| Formula | Symmetry | Case | measured | Theory | Result |
|---|---|---|---|---|---|
| cubic double perovskite Sr<sub>2</sub>ZnWO<sub>6</sub> | - | - | a = 7.956 Å (diffraction) | r²SCAN | lattice parameter a 7.963 Å; ρ 6.845 g/cm3; nearest-neighbor distance averaged over all atoms 2.112 Å; average bond length from Sr to its 12 closest atoms 2.816 Å |
| Ge4 S1 Te3 | Cm | gallium at the germanium position (site 1 of 3), 12.5% Ga substitution | - | r²SCAN | lattice parameter a 11.86 Å; unit-cell edge length b 8.099 Å; c-axis length 4.429 Å; mean shortest interatomic distance from the doping site 2.541 Å; volumetric strain based on volume per atom -0.766 % |
| Mo1 S1 Se1 | P-3m1 | antimony at the sulfur position (site 2 of 2), 1 out of 12 | - | r²SCAN+D3(BJ) | lattice parameter a 3.251 Å; average bond length at the dopant site (3 nearest neighbors) 2.749 Å; volumetric strain based on volume per atom 1.300 % |
| Al4 As5 Ga2 P1 | P3m1 | - | - | PBEsol | lattice parameter a 3.977 Å; c-axis length 19.63 Å |
| Bi1 Sb1 Se1 Te2 | R3m | germanium at the antimony position, 14.3% Ge substitution | - | PBE+D3(BJ) | lattice parameter a 4.219 Å; c-axis length 29.59 Å; average bond length at the dopant site (6 nearest neighbors) 2.989 Å; volumetric strain based on volume per atom -0.855 % |
| Mg1 Ni2 O4 | I4<sub>1</sub>/a | indium at the magnesium position, 1 out of 4 | - | PBE | lattice parameter a 5.963 Å; c-axis length 8.254 Å; average bond length at the dopant site (4 nearest neighbors) 2.074 Å; volumetric strain based on volume per atom 2.686 % |
| Mo1 Re1 S2 Te2 | Imm2 | nitrogen at the sulfur position (next to 1 Mo and 2 Re), 12.5% N substitution | - | r²SCAN | lattice parameter a 7.014 Å; unit-cell edge length b 7.313 Å; c-axis length 10.29 Å; average bond length at the dopant site (3 nearest neighbors) 1.996 Å; volumetric strain based on volume per atom -0.794 % |
| Li2TaNbO6 | Amm2 | - | - | PBE | lattice parameter a 5.672 Å; unit-cell edge length b 6.639 Å; c-axis length 7.622 Å; ρ 4.440 g/cm3; nearest-neighbor distance averaged over all atoms 1.910 Å; shortest nearest-neighbor distance 1.783 Å |